Relaxed structures from a DFT study of interstitial Cr in CaF2 (Fm-3m)

They can include metastable forms and reference structures, such as a clean host or a free molecule. Learned potentials proposed many of the starting structures, and made any amorphous part.

A periodic cell (Ca20CrF40, charge +1, atomic moments summing to 4.3 μB), relaxed in r2SCAN with forces of up to 0.18 eV/Å left:
61
Lattice="-2.7192 5.4383 8.1575 8.1575 5.4383 2.7192 -8.1575 5.4383 -2.7192" pbc="T T T"
F -4.097 4.092 -1.36
F -6.808 6.812 -1.369
Ca -2.763 2.717 0
Ca -5.471 5.434 -0.007
Ca -2.9 8.153 -0.026
Cr -0.031 8.177 -0.004
F -4.11 4.077 1.345
F 1.344 4.07 1.348
F -6.824 6.796 1.346
F -4.116 6.787 1.349
F -1.375 6.822 1.319
F 1.309 6.814 1.33
F -4.112 9.517 1.347
F -1.369 9.507 1.321
F 1.319 9.499 1.334
F -1.396 4.074 1.355
F 4.062 6.78 1.358
Ca -0.01 2.724 2.716
Ca -2.754 5.436 2.699
Ca 2.688 5.436 2.709
Ca -5.465 8.154 2.706
Ca -2.756 10.876 2.697
Ca -0.03 8.151 2.866
F -1.372 4.087 4.058
F 1.337 4.079 4.067
F -4.103 6.793 4.059
F -1.398 6.776 4.072
F 1.341 6.787 4.073
F 4.048 6.794 4.061
F 6.765 6.817 4.075
F -9.561 9.503 4.091
F -6.819 9.518 4.061
F -4.108 9.52 4.059
F -1.401 9.524 4.067
F 1.342 9.52 4.074
F -4.111 12.227 4.055
F -1.373 12.219 4.051
Ca -2.741 13.587 5.27
Ca -0.013 5.431 5.43
Ca -2.764 8.158 5.405
Ca 2.697 8.152 5.426
Ca -5.464 10.88 5.415
Ca -0.014 10.877 5.422
F -4.119 6.799 6.771
F -1.379 6.813 6.766
F 1.335 6.795 6.786
F -4.125 9.498 6.775
F -1.379 9.509 6.761
F 1.341 9.516 6.778
F 4.052 9.526 6.776
F -6.836 12.223 6.768
F 1.351 12.221 6.778
F -4.106 12.266 6.805
F -1.39 12.251 6.796
Ca -2.741 5.606 8.144
Ca -0.012 8.165 8.126
Ca -2.75 10.722 8.133
Ca 2.699 10.867 8.135
Ca 0.132 13.582 8.147
F 1.326 9.528 9.49
F 4.076 9.482 9.52

A periodic cell (Ca20CrF40, charge -2, atomic moments summing to 3.7 μB), relaxed in r2SCAN with forces of up to 0.12 eV/Å left:
61
Lattice="-2.7192 5.4383 8.1575 8.1575 5.4383 2.7192 -8.1575 5.4383 -2.7192" pbc="T T T"
F -3.321 5.656 -0.604
Ca -2.775 8.028 -0.229
Ca -2.975 3.023 -0.13
Ca -5.523 5.592 0.212
F 0.754 9.041 0.26
F -1.726 9.519 1.224
F 1.266 4.059 1.323
F -1.441 4.17 1.268
F 1.327 6.662 1.294
F -1.357 6.886 1.277
F -4.164 7.059 1.432
F -4.153 4.174 1.49
F 4.01 4.221 1.465
F -6.831 6.991 1.453
F -4.267 9.697 1.451
F 2.958 9.155 1.728
F 0.315 10.853 2.271
Ca 0.028 8.454 2.447
Ca -2.782 5.591 2.603
Ca -0.051 2.712 2.665
Ca -2.744 10.98 2.651
Ca 2.672 5.531 2.764
Ca 7.763 5.558 2.798
Ca -5.537 8.373 2.841
F -8.687 9.168 3.53
F 1.239 7.012 3.826
F -1.436 4.203 3.865
F -1.45 6.964 3.915
F 1.276 4.133 3.997
F 3.998 6.949 4.011
F 6.581 7.052 3.996
F -1.392 9.566 4
F -1.34 12.329 4.047
F -3.861 12.408 4.033
F -4.149 6.884 4.066
F -3.984 9.63 4.052
F 1.389 9.512 4.153
F -6.47 9.24 4.924
Ca -0.047 5.614 5.05
Cr -8.407 10.726 5.293
Ca -0.023 10.876 5.285
Ca -2.756 8.194 5.367
Ca -5.206 11.075 5.387
Ca -2.584 13.737 5.435
Ca 2.717 8.15 5.511
F 1.941 6.015 6.069
F -4.162 6.917 6.741
F -4.071 9.533 6.715
F -1.396 9.458 6.732
F 1.298 9.571 6.723
F -1.354 12.062 6.694
F 1.372 12.144 6.715
F 4.094 9.628 6.791
F -3.83 12.342 6.757
Ca -2.784 10.869 8.115
Ca 2.707 10.867 8.12
Ca -0.047 13.255 8.071
Ca 0.016 8.361 8.167
F 2.181 7.728 8.305
F 4.097 9.595 9.432
F 1.391 12.22 9.488

A periodic cell (Ca20CrF40, charge -2, atomic moments summing to 3.7 μB), relaxed in r2SCAN:
61
Lattice="-2.7192 5.4383 8.1575 8.1575 5.4383 2.7192 -8.1575 5.4383 -2.7192" pbc="T T T"
F -3.952 3.819 -1.245
F -6.122 7.359 -0.088
Ca -2.69 8.072 -0.049
Ca -5.234 5.28 0.056
Ca -2.583 2.377 0.153
F 0.084 1.93 0.686
F -1.279 6.704 1.245
F -1.44 4.1 1.324
F 1.343 4.251 1.341
F -3.871 6.672 1.325
F -4.206 9.247 1.325
F -4.06 3.821 1.397
F 4.024 3.898 1.39
F 4.126 6.641 1.429
F 1.505 6.931 1.45
Ca -5.61 7.791 2.563
Ca -3.119 10.697 2.63
Ca 0.019 2.958 2.69
Ca -2.834 5.28 2.746
Ca 2.765 5.332 2.709
Ca -0.036 7.799 2.747
Cr -0.298 10.727 3.075
F 5.94 5.533 3.259
F -4.138 6.626 4.046
F -1.498 6.76 4.029
F -4.203 9.248 4.023
F -6.797 9.364 4.048
F -1.383 4.11 4.087
F 1.37 4.099 4.127
F 3.82 6.721 4.127
F -4.261 12.067 4.072
F 1.261 6.682 4.187
F 0.021 12.603 4.619
F -1.94 10.701 4.67
F 2.187 10.939 4.955
Ca -2.535 13.212 5.216
Ca -2.774 8.081 5.421
Ca -5.473 10.681 5.445
Ca -0.02 5.292 5.524
F 6.248 7.188 5.475
Ca 2.613 8.088 5.521
Ca 0.089 10.696 5.885
F -8.752 10.611 6.047
F -1.409 6.64 6.639
F -4.064 6.697 6.621
F -4.007 12.076 6.69
F -1.408 14.674 6.702
F 4.106 9.303 6.835
F -4.086 9.363 6.788
F -6.628 12.064 6.818
F 1.265 6.638 6.883
F -1.359 9.248 6.895
F 1.344 9.249 7.024
F -1.334 12.098 6.983
F 1.369 12.167 7.052
Ca -2.778 10.729 8.065
Ca 2.737 10.691 8.22
Ca 0.054 13.607 8.192
Ca -0.217 7.765 8.41
F 4.119 9.274 9.445
Ca 5.394 10.721 10.687

A periodic cell (Ca20CrF40, charge -3, atomic moments summing to 3.4 μB), relaxed in r2SCAN:
61
Lattice="-2.7192 5.4383 8.1575 8.1575 5.4383 2.7192 -8.1575 5.4383 -2.7192" pbc="T T T"
F -6.855 7.035 -1.246
Ca -2.516 8.539 -0.236
Ca -2.734 2.751 -0.13
Ca -5.434 5.62 -0.057
Ca 0.035 5.587 0.033
Ca 0.019 0.164 0.18
F -4.062 4.199 1.133
F -1.364 4.165 1.084
F -4.041 7 1.22
F -1.34 7.056 1.209
F 1.336 6.954 1.346
F 3.873 7.053 1.311
F -3.991 9.661 1.288
F 1.277 4.223 1.403
F 3.812 4.176 1.36
F -6.77 6.97 1.355
F -1.303 9.646 1.534
F 1.349 9.624 1.575
F 5.957 5.441 2.168
Ca -2.64 5.571 2.301
Ca -2.699 11.051 2.599
Ca 2.678 5.619 2.739
Ca -5.321 8.243 2.693
F -8.805 8.948 2.738
Ca 0.016 8.21 2.767
Ca -0.16 3.079 2.911
F -0.554 5.395 3.261
F -2.648 3.549 3.379
F -4.586 5.355 3.542
F -6.575 9.633 4.026
F -3.999 9.704 3.964
F -1.318 12.203 4.04
F -4.081 12.256 4.029
F 1.575 4.199 4.104
F 1.463 7.046 4.136
F 4.08 6.979 4.066
F 6.825 7.052 4.115
F -1.211 9.644 4.111
F 1.481 9.697 4.169
F -8.652 10.868 4.937
Cr -3.011 5.886 5.116
Ca -2.695 8.596 5.411
Ca -5.498 11.035 5.411
Ca 0.093 11.041 5.405
Ca -2.692 13.451 5.431
Ca 0.204 5.601 5.451
Ca 2.946 8.517 5.598
F -4.159 9.647 6.719
F -6.825 9.665 6.712
F 1.448 7.056 6.769
F 1.198 9.638 6.808
F -4.074 12.195 6.779
F -1.303 12.198 6.808
F -6.764 12.412 6.775
F 1.328 12.463 6.77
F -1.367 9.633 6.882
F -2.669 14.392 7.484
Ca -0.196 13.977 7.96
Ca -0.07 8.184 8.16
Ca 2.328 11.021 8.221
F 3.417 9.005 8.264

A periodic cell (Ca20CrF40, charge -3, atomic moments summing to 3.4 μB), relaxed in r2SCAN:
61
Lattice="-2.7192 5.4383 8.1575 8.1575 5.4383 2.7192 -8.1575 5.4383 -2.7192" pbc="T T T"
Ca -7.99 5.382 -2.652
F -6.591 6.795 -1.354
Ca -2.628 8.152 -0.541
Ca -2.55 2.713 0.003
Ca 0.166 5.483 0.068
Ca -5.046 5.668 0.145
F -4.757 8.149 0.472
F -2.808 6.419 0.873
F -2.812 9.884 0.873
F -3.892 3.997 1.338
F -6.796 6.738 1.341
F -1.144 4.064 1.434
F 1.566 4.069 1.364
F 1.726 6.69 1.371
F 1.726 9.613 1.37
Cr -2.051 8.15 2.242
Ca 0.23 2.713 2.692
Ca -5.57 8.152 2.695
Ca 0.647 8.153 2.712
Ca -2.575 5.228 2.804
F -4.639 6.133 2.799
F -4.641 10.171 2.803
Ca -2.575 11.073 2.805
Ca 3.111 5.199 2.862
F -1.177 3.995 4.117
F 1.364 4.127 4.059
F 1.644 6.709 4.085
F 4.265 6.868 4.058
F -9.396 9.5 4.127
F -6.849 9.548 4.065
F 1.645 9.595 4.086
F -1.178 12.308 4.118
F -3.969 12.369 4.106
F 7.013 6.8 4.153
F -4.713 8.151 4.825
F -2.775 6.034 4.885
F -2.777 10.269 4.886
Ca -5.09 10.624 5.231
Ca 0.066 5.489 5.411
Ca 2.871 8.151 5.442
Ca 0.066 10.815 5.412
Ca -2.543 13.59 5.475
Ca -2.578 8.152 5.607
F -6.601 12.107 6.5
F 1.487 6.798 6.692
F 1.489 9.505 6.692
F -3.881 12.161 6.723
F 4.189 9.373 6.825
F -6.549 9.518 6.803
F -1.239 12.243 6.847
F 1.309 12.193 6.785
F -1.169 6.791 6.876
F -1.167 9.514 6.877
F -3.889 6.788 7.025
F -3.889 9.515 7.025
Ca 3.068 11.117 7.951
Ca 0.186 8.152 8.12
Ca 0.226 13.59 8.203
F 1.556 9.634 9.219
F 4.276 9.58 9.44
F 1.607 12.223 9.521

A periodic cell (Ca20CrF40, charge -3, atomic moments summing to 3.9 μB), relaxed in r2SCAN:
61
Lattice="-2.7192 5.4383 8.1575 8.1575 5.4383 2.7192 -8.1575 5.4383 -2.7192" pbc="T T T"
Ca -8.163 5.534 -2.567
F -6.867 7.028 -1.322
Ca -2.528 8.518 -0.218
Ca -2.757 2.748 -0.141
Ca -5.46 5.62 -0.079
Ca 0.052 5.61 0.058
F -4.085 4.181 1.108
F -1.355 4.159 1.065
F -4.065 6.994 1.212
F -1.35 7.044 1.224
F -6.775 6.998 1.316
F -4 9.656 1.297
F -1.317 1.617 1.356
F 1.277 4.231 1.436
F 3.817 4.184 1.365
F 1.341 6.957 1.376
F -1.314 9.63 1.558
F 1.335 9.616 1.581
F 5.91 5.429 2.233
Ca -2.669 5.54 2.245
Ca -2.691 11.076 2.587
Ca 2.702 5.623 2.735
Ca -5.326 8.261 2.678
Ca 0.003 8.206 2.794
F -8.779 8.931 2.756
Ca -0.177 3.09 2.906
F -0.61 5.401 3.294
F -2.628 3.546 3.364
F -4.567 5.323 3.537
F -4.005 9.73 3.949
F -6.566 9.636 4.035
F -1.322 12.234 4.038
F -4.075 12.267 4.02
F 1.568 4.22 4.102
F 1.478 7.047 4.142
F 4.083 6.983 4.06
F -1.199 9.703 4.115
F 1.48 9.716 4.171
F -8.682 10.848 4.915
Cr -2.86 5.997 5.05
Ca -2.689 8.701 5.401
Ca -5.493 11.049 5.411
Ca 0.119 11.082 5.399
Ca -2.709 13.504 5.446
Ca 0.222 5.593 5.459
Ca 2.922 8.514 5.601
F -4.193 9.622 6.721
F -6.844 9.67 6.698
F 1.442 7.055 6.78
F 1.191 9.665 6.811
F -4.057 12.16 6.781
F -1.286 12.18 6.808
F -6.766 12.404 6.788
F 1.384 12.457 6.765
F -1.394 9.594 6.947
F -2.689 14.291 7.563
Ca -0.186 13.959 7.959
Ca -0.028 8.208 8.175
Ca 2.425 11 8.233
F 3.326 8.9 8.281
F 1.17 12.476 9.436

A periodic cell (Ca20CrF40, charge -4, atomic moments summing to 3.6 μB), relaxed in r2SCAN:
61
Lattice="-2.7192 5.4383 8.1575 8.1575 5.4383 2.7192 -8.1575 5.4383 -2.7192" pbc="T T T"
F -6.749 6.803 -1.483
Ca -2.761 2.756 -0.68
Ca -2.748 8.14 -0.171
Ca -5.433 5.369 -0.101
Ca -0.062 5.346 0.004
F -4.061 6.755 1.138
F 1.519 4.145 1.239
F -6.713 6.756 1.204
F -1.391 6.79 1.244
F -4.064 9.36 1.22
F 1.378 6.801 1.309
F -1.328 9.346 1.286
F 1.328 9.522 1.287
F -8.781 8.191 2.051
Ca 0.254 2.848 2.636
Ca -2.734 5.492 2.604
Ca -5.507 8.091 2.603
Ca 0.017 8.077 2.622
Ca -2.764 10.528 2.648
F -0.913 11.794 2.605
Ca 2.88 5.541 2.675
Ca 7.956 5.563 2.741
F -0.555 4.903 2.927
F 5.607 6.119 3.219
F -4.046 6.992 3.896
F -6.875 9.52 3.888
F 1.241 9.563 3.906
F 1.604 4.13 3.98
F 1.328 6.773 3.968
F -1.37 6.938 4.043
F -1.312 9.408 3.996
F -4.24 9.478 3.955
F -9.615 9.598 4.17
F -2.809 4.78 4.714
Cr 5.469 7.813 4.689
F -2.607 11.456 4.756
Ca -5.366 11.129 5.138
Ca -0.215 5.266 5.194
Ca -0.235 11.086 5.208
Ca -2.717 8.186 5.33
Ca 2.461 8.228 5.344
Ca -2.788 13.581 5.52
F 3.25 10.31 5.592
F -4.089 6.762 6.457
F -4.118 9.635 6.502
F -6.85 9.66 6.455
F 1.131 6.728 6.595
F 1.018 9.612 6.633
F 1.302 12.244 6.635
F -6.831 12.253 6.632
F -1.47 6.814 6.742
F -1.49 9.528 6.723
F -4.115 12.185 6.836
F -1.42 12.217 6.904
F 3.131 8.2 7.558
Ca 2.844 10.667 7.818
Ca -0.026 8.167 8.001
Ca -0.061 13.633 7.987
F 1.289 12.189 9.194
F 1.383 9.537 9.38
F 4.045 9.552 9.584

A periodic cell (Ca20CrF40, charge -4, atomic moments summing to 3.7 μB), relaxed in r2SCAN:
61
Lattice="-2.7192 5.4383 8.1575 8.1575 5.4383 2.7192 -8.1575 5.4383 -2.7192" pbc="T T T"
Ca -7.859 5.605 -2.618
Cr -5.044 7.932 -0.377
Ca -2.583 2.638 -0.052
Ca -5.382 5.101 -0.07
F -7.454 6.032 -0.111
Ca -2.3 8.188 0.064
F 0.601 2.645 0.453
F 1.486 6.686 1.215
F -1.446 4.075 1.331
F -1.152 6.654 1.293
F 1.542 9.198 1.315
F -0.946 9.543 1.296
F -4.003 4.053 1.379
F -7.526 8.117 2.097
F -5.369 10.21 2.079
F -3.037 8.323 2.276
Ca -2.804 10.666 2.529
Ca -2.721 5.521 2.649
Ca -0.194 2.659 2.671
Ca 2.843 5.561 2.691
Ca 0.059 8.089 2.674
F 0.726 4.701 2.85
Ca -5.296 8.124 2.864
F 4.994 4.851 2.962
F -1.521 4.062 4.028
F -1.275 6.735 3.951
F 1.422 6.907 4.025
F -9.387 9.457 4.024
F -1.256 9.487 3.987
F -1.526 12.134 3.992
F 6.701 6.719 4.054
F 4.124 6.969 4.06
F 1.426 9.441 4.091
F -4.068 12.224 4.081
F -4.033 6.684 4.173
F -6.695 9.477 4.206
F -4.012 9.563 4.279
Ca 0.26 5.157 5.178
Ca 0.113 11.02 5.175
Ca -2.632 8.108 5.336
Ca 2.8 8.126 5.437
Ca -2.647 13.54 5.42
Ca -5.418 10.941 5.487
F -8.344 11.517 6.038
F -1.273 6.644 6.436
F -1.259 9.575 6.532
F 1.454 6.681 6.619
F 1.425 9.527 6.645
F -1.234 12.169 6.703
F -3.965 6.737 6.778
F -6.61 9.427 6.793
F -3.959 9.455 6.816
F 4.077 9.486 6.794
F -3.845 12.12 6.818
F 1.499 12.092 6.799
Ca 0.02 8.081 7.674
Ca 0.098 13.504 8.019
Ca -2.525 10.611 8.212
Ca 2.737 10.708 8.269
F 1.467 12.268 9.432
F 4.302 9.502 9.466

A periodic cell (Ca20CrF40, atomic moments summing to 3.8 μB), relaxed in r2SCAN:
61
Lattice="-2.7192 5.4383 8.1575 8.1575 5.4383 2.7192 -8.1575 5.4383 -2.7192" pbc="T T T"
F -6.832 6.759 -1.447
Ca -2.779 2.878 -0.07
F -2.819 5.457 -0.118
Ca -2.784 8.049 -0.062
Ca -5.328 5.457 0.051
F 1.275 9.571 1.235
F 1.304 4.134 1.288
F -6.833 6.809 1.287
F 1.317 6.799 1.287
F -4.139 9.543 1.291
F -1.481 9.511 1.308
F -4.194 4.001 1.397
F -1.325 4.02 1.356
F -4.196 6.914 1.398
F -1.323 6.891 1.358
Ca -2.758 5.458 2.526
Ca -0.018 2.69 2.638
Ca 2.718 5.474 2.644
Ca -0.018 8.222 2.641
Ca 7.866 5.438 2.674
Ca -5.499 8.221 2.692
Ca -2.809 10.893 2.658
F -1.397 4.085 3.971
F 1.345 4.073 3.956
F -4.105 6.817 4.008
F -1.395 6.814 3.978
F 1.339 6.838 3.985
F 4.031 6.823 4.011
F 6.699 6.826 4.018
F -9.542 9.548 4.025
F -1.404 9.539 3.992
F 1.33 9.545 3.998
F -6.913 9.571 3.988
F -4.153 9.553 4.034
F -4.141 12.249 4.032
F -1.405 12.252 3.99
Ca -0.021 5.441 5.145
Cr -8.403 11.059 5.188
Ca -2.732 8.141 5.33
Ca -0.049 10.902 5.326
Ca -2.743 13.645 5.325
Ca 2.666 8.139 5.412
Ca -5.374 10.895 5.547
F -6.997 9.49 6.595
F -6.98 12.364 6.608
F -4.135 6.832 6.722
F -4.019 9.434 6.666
F -1.41 9.567 6.69
F 1.337 9.562 6.704
F 4.053 9.55 6.729
F -1.41 12.231 6.694
F 1.32 12.244 6.715
F -4.021 12.359 6.67
F 1.294 6.76 6.755
Ca -0.056 8.417 8.077
Ca -2.891 10.901 8.095
Ca 2.711 10.913 8.072
Ca -0.076 13.464 8.066
F 4.005 9.517 9.434
F 1.343 12.272 9.448
F 1.35 9.585 9.458

A periodic cell (Ca20CrF40, charge -2, atomic moments summing to 3.7 μB), relaxed in r2SCAN with forces of up to 0.10 eV/Å left:
61
Lattice="-2.7192 5.4383 8.1575 8.1575 5.4383 2.7192 -8.1575 5.4383 -2.7192" pbc="T T T"
Cr -5.497 7.795 -0.426
Ca -2.551 2.58 -0.092
Ca -5.378 4.985 -0.071
Ca -2.463 8.205 0.063
F -7.107 6.389 0.341
F 1.045 3.166 0.868
F 1.54 6.537 1.163
F -1.464 4.075 1.281
F -1.184 6.677 1.256
F 1.542 9.149 1.293
F -0.964 9.506 1.295
F -4.017 4.078 1.41
F -5.27 10.27 2.135
F -7.562 8.187 2.155
F -3.083 8.287 2.24
Ca -2.776 10.653 2.503
Ca -2.696 5.519 2.642
Ca -0.309 2.756 2.741
Ca 2.88 5.557 2.746
Ca 0.058 8.036 2.66
Ca -5.314 8.154 2.829
F 5.039 4.913 2.912
F 0.785 4.695 2.986
F -1.248 9.481 3.949
F -1.548 12.125 3.933
F -1.242 6.711 3.97
F 6.991 6.728 3.952
F 1.484 6.924 4.017
F -9.399 9.426 4.002
F -1.568 4.1 4.057
F -4.054 6.677 4.093
F 4.238 6.985 4.087
F 1.399 9.444 4.103
F -4.076 12.198 4.084
F -6.694 9.442 4.217
F -3.982 9.519 4.237
Ca 0.257 5.161 5.2
Ca 0.06 11.008 5.166
Ca -2.61 8.087 5.263
Ca -10.655 10.833 5.34
Ca 2.82 8.103 5.438
Ca -5.349 10.822 5.399
Ca -2.694 13.513 5.391
F -8.564 11.638 6.182
F -1.294 6.667 6.492
F -1.262 9.555 6.538
F -3.935 6.71 6.707
F 1.454 6.656 6.693
F 1.443 9.511 6.689
F -1.344 12.141 6.68
F 1.485 12.053 6.724
F -3.926 9.391 6.778
F -6.575 9.454 6.797
F 4.073 9.469 6.788
F -4.066 12.134 6.793
Ca 0.032 8.082 7.626
Ca 0.08 13.436 7.963
Ca -2.621 10.681 8.127
Ca 2.791 10.752 8.198
F 4.247 9.445 9.45
F 1.458 12.239 9.39

A periodic cell (Ca20CrF40, charge -2, atomic moments summing to 3.7 μB), relaxed in r2SCAN with forces of up to 0.10 eV/Å left:
61
Lattice="-2.7192 5.4383 8.1575 8.1575 5.4383 2.7192 -8.1575 5.4383 -2.7192" pbc="T T T"
Ca -8.184 5.588 -2.513
F -6.876 7.05 -1.264
Ca -2.524 8.53 -0.193
Ca -2.768 2.782 -0.111
Ca -5.42 5.632 -0.043
Ca 0.041 5.551 0.049
F -1.378 4.154 1.094
F -4.048 4.239 1.18
F -4.002 7.056 1.227
F -1.304 7.074 1.218
F -6.775 6.964 1.33
F 1.355 6.974 1.313
F 3.879 7.074 1.33
F -4.02 9.681 1.282
F 1.318 4.228 1.407
F 3.855 4.172 1.362
F 1.357 9.674 1.542
F -1.303 9.639 1.568
F 5.944 5.393 2.195
Ca -2.604 5.618 2.306
Ca -5.388 8.234 2.648
Ca -2.725 11.031 2.593
Ca 2.684 5.633 2.732
Ca 0.065 8.231 2.753
F -8.81 8.933 2.773
Ca -0.134 3.064 2.866
F -0.497 5.369 3.199
F -2.706 3.705 3.541
F -4.627 5.621 3.505
F -3.981 9.546 3.92
F -6.589 9.669 4.015
F -4.082 12.212 4.04
F -1.314 12.205 3.999
F 1.564 4.19 4.087
F 4.071 7.009 4.096
F 1.471 7.054 4.136
F 6.795 7.058 4.105
F -1.202 9.603 4.168
F 1.497 9.692 4.152
F -8.732 11.018 4.845
Cr -3.025 5.583 5.128
Ca 0.218 5.588 5.391
Ca -2.714 8.519 5.404
Ca -5.509 11.029 5.418
Ca 0.118 11.038 5.378
Ca -2.67 13.351 5.454
Ca 2.942 8.529 5.605
F -4.173 9.623 6.686
F -6.857 9.683 6.706
F 1.442 7.081 6.76
F 1.201 9.665 6.82
F -1.307 12.081 6.79
F -4.098 12.199 6.801
F -6.743 12.405 6.794
F 1.303 12.51 6.785
F -1.426 9.408 6.944
F -2.634 14.384 7.471
Ca -0.224 14.003 7.936
Ca -0.01 8.182 8.22
F 3.549 9.136 8.189
Ca 2.314 11.067 8.24

A periodic cell (Ca20CrF40, charge -4, atomic moments summing to 3.6 μB), relaxed in r2SCAN:
61
Lattice="-2.7192 5.4383 8.1575 8.1575 5.4383 2.7192 -8.1575 5.4383 -2.7192" pbc="T T T"
F -6.862 7.007 -1.257
Ca -2.546 8.515 -0.215
Ca -2.708 2.737 -0.147
Ca -5.454 5.6 -0.068
Ca 0.039 5.603 0.037
Ca -0.006 0.134 0.126
F -4.071 4.173 1.105
F -1.357 4.161 1.065
F -4.056 6.983 1.175
F -1.351 7.032 1.182
F -3.993 9.655 1.313
F 1.274 4.207 1.399
F 3.794 4.176 1.359
F 1.334 6.938 1.373
F -6.754 6.98 1.358
F -1.315 9.637 1.548
F 1.339 9.593 1.595
F 5.879 5.429 2.248
Ca -2.657 5.563 2.291
Ca -2.684 11.075 2.607
Ca 2.692 5.612 2.733
Ca -5.265 8.234 2.73
F -8.761 8.925 2.748
Ca -0.056 8.178 2.797
Ca -0.156 3.071 2.908
F -0.523 5.364 3.228
F -2.593 3.533 3.34
F -4.603 5.25 3.509
F 4.087 6.973 4.049
F -6.566 9.631 4.032
F -4.014 9.802 3.986
F -4.078 12.311 4.013
F 1.597 4.196 4.109
F 1.477 7.043 4.131
F 6.838 7.045 4.121
F -1.206 9.738 4.106
F -1.324 12.245 4.065
F 1.465 9.711 4.178
F -8.66 10.833 4.935
Cr -2.878 6.063 5.077
Ca 0.191 5.59 5.44
Ca -2.687 8.689 5.409
Ca -5.497 11.065 5.398
Ca 0.106 11.079 5.423
Ca -2.714 13.562 5.446
Ca 2.91 8.506 5.57
F -6.826 9.664 6.699
F -4.188 9.67 6.723
F 1.424 7.047 6.755
F 1.19 9.644 6.816
F -4.055 12.182 6.762
F -1.298 12.224 6.814
F -6.79 12.4 6.762
F 1.367 12.448 6.786
F -1.35 9.689 6.89
F -2.687 14.304 7.576
Ca -0.187 13.961 7.974
Ca -0.092 8.189 8.146
Ca 2.435 10.989 8.226
F 3.295 8.883 8.306
F 1.172 12.475 9.443

A periodic cell (Ca20CrF40, atomic moments summing to 3.5 μB), relaxed in r2SCAN with forces of up to 0.10 eV/Å left:
61
Lattice="-2.7192 5.4383 8.1575 8.1575 5.4383 2.7192 -8.1575 5.4383 -2.7192" pbc="T T T"
F -6.761 6.778 -1.367
F -4.033 4.098 -1.344
Ca 0.003 0.013 0.005
Ca -2.703 2.719 0
Ca -5.409 5.423 -0.006
Ca -2.703 8.156 -0.001
F -1.362 4.096 1.342
F -4.062 4.075 1.366
F 1.391 4.096 1.364
F 4.092 4.075 1.368
F -6.729 6.75 1.361
F -4.035 6.794 1.353
F -1.341 6.8 1.351
F 1.359 6.78 1.356
F 4.113 6.779 1.378
F -4.058 9.514 1.351
F -1.351 9.511 1.354
F 1.353 9.537 1.368
Ca 0.007 2.707 2.645
Ca -2.698 5.437 2.71
Ca 2.734 5.442 2.722
Ca -5.309 8.147 2.735
Cr -8.139 8.157 2.724
Ca 0.018 8.152 2.689
Ca -2.709 10.87 2.711
F -1.382 4.115 4.078
F 1.377 4.073 4.121
F -4.03 6.79 4.093
F -1.34 6.82 4.07
F 1.373 6.801 4.071
F 4.09 6.794 4.085
F 6.784 6.778 4.064
F -4.028 9.518 4.09
F -1.336 9.484 4.064
F 1.382 9.482 4.067
F -9.553 9.564 4.079
F -6.727 9.567 4.088
F -4.096 12.231 4.069
F -1.396 12.184 4.07
Ca 2.74 8.153 5.423
Ca 0.025 10.766 5.423
Ca -5.415 10.88 5.449
Ca -2.814 13.603 5.422
Ca 0.009 5.548 5.454
Ca -2.705 8.159 5.454
F -4.063 6.8 6.792
F -1.349 6.831 6.81
F 1.371 6.829 6.813
F -4.056 9.519 6.793
F -1.34 9.513 6.806
F 1.374 9.493 6.807
F 4.064 9.524 6.785
F -6.775 12.24 6.803
F -4.066 12.238 6.807
F -1.343 12.24 6.757
F 1.416 12.2 6.8
Ca 0.013 8.162 8.188
Ca -2.701 10.872 8.154
Ca 2.73 10.876 8.167
Ca 0.025 13.607 8.234
F 4.068 9.518 9.523

A periodic cell (Ca20CrF40, charge -1, atomic moments summing to 4.2 μB), relaxed in r2SCAN with forces of up to 0.11 eV/Å left:
61
Lattice="-2.7192 5.4383 8.1575 8.1575 5.4383 2.7192 -8.1575 5.4383 -2.7192" pbc="T T T"
F -6.871 6.742 -1.248
Ca -2.785 2.885 -0.081
F -2.812 5.461 -0.116
Ca -2.786 8.028 -0.07
Ca -5.352 5.467 -0.007
F 1.25 9.547 1.237
F -1.32 4.016 1.344
F 1.3 4.158 1.31
F 1.315 6.802 1.28
F -1.311 6.889 1.328
F -4.137 9.541 1.297
F -1.512 9.473 1.348
F -4.195 4.013 1.381
F -6.825 6.82 1.372
F -4.197 6.907 1.396
Ca -2.756 5.459 2.507
Ca 2.721 5.488 2.646
Ca -0.015 8.214 2.644
Ca -0.021 2.688 2.657
Ca 7.803 5.411 2.712
Ca -5.483 8.212 2.715
Ca -2.806 10.874 2.679
F 1.382 4.049 3.941
F -1.411 4.069 3.935
F -1.389 6.793 3.911
F -4.085 6.813 4.024
F 1.353 6.844 3.963
F 4.032 6.817 4.009
F 6.665 6.83 4.048
F -9.563 9.395 3.966
F -4.141 9.548 4.038
F -1.394 9.52 4.021
F -6.891 9.552 3.977
F 1.333 9.552 3.992
F -1.38 12.232 4
F -4.073 12.254 4.007
Cr -8.635 11.329 4.958
Ca 0 5.41 5.097
Ca -0.037 10.901 5.342
Ca -2.745 13.626 5.315
Ca -2.666 8.076 5.406
Ca 2.685 8.145 5.401
Ca -5.431 10.88 5.513
F -6.989 9.482 6.612
F -4.04 12.339 6.641
F -6.978 12.393 6.62
F 1.486 6.762 6.729
F -4.022 9.425 6.651
F -1.403 9.614 6.712
F 1.367 9.587 6.698
F 4.056 9.558 6.724
F -1.412 12.198 6.704
F -4.202 6.823 6.752
F 1.325 12.251 6.753
Ca -0.021 8.496 8.106
Ca -2.893 10.896 8.072
Ca 2.718 10.926 8.078
Ca -0.096 13.527 8.057
F 3.987 9.493 9.434
F 1.382 9.622 9.494
F 1.314 12.284 9.451
